Crystal  Space group  Method  Result  measured
ThTeO5  C2/c  DFT-r2SCAN  6d orbital population per Th atom (occupied states) 1.3; mean energy of the filled thorium 6d states measured from the valence band edge -3.05 eV; 5f orbital population per Th atom (occupied states) 0.6; mean energy of the filled thorium 5f states measured from the valence band edge -2.00 eV; 5s orbital population per Te atom (occupied states) 0.7; mean energy of the filled tellurium 5s states measured from the valence band edge -9.60 eV  -
NH4Ge3O4(BO4)  P-1  DFT-r2SCAN  theoretical minimum direct band gap 4.08 eV  -
TiP$_{2}$S$_{6}$  Fdd2  r²SCAN+rVV10  atomic volume 24.8 Å³/atom  volume 24.13 Å³/atom (diffraction)
K3La2YSe6  C2/m  r²SCAN+rVV10  principal EFG component V$_{zz}$ at the La site 4.31 ×10²¹ V/m²; EFG asymmetry parameter η at the La site 0.01; La quadrupolar coupling constant C$_{Q}$ (absolute value) 21.4 MHz; highest pure quadrupole resonance frequency of lanthanum 4.60 MHz; principal EFG component V$_{zz}$ at the Y site 0.88 ×10²¹ V/m²; EFG asymmetry parameter η at the Y site 0.08  -
K$_{2}$PmYS$_{4}$ (potassium promethium yttrium sulfide)  P2/m  r²SCAN+rVV10  formation energy -2.18 eV/atom  -
HfFe$_{4}$As$_{2}$ (hafnium iron arsenide)  P4$_{2}$/mnm  DFT-r2SCAN  resistivity–mean free path product along the worst axis 24.1 ×10⁻¹⁶ Ω m²; degree of transport spin polarisation 13 %  -
Sc$_{2}$NiPtBi$_{2}$ intermetallic  Pm  DFT-r2SCAN  atomic volume 21.4 Å³/atom  -
SrPdGe (strontium palladium germanide)  P2$_{1}$/c  DFT-r2SCAN  average Sr Bader charge 1.39 e; average Pd Bader charge -0.90 e; average Ge Bader charge -0.49 e  -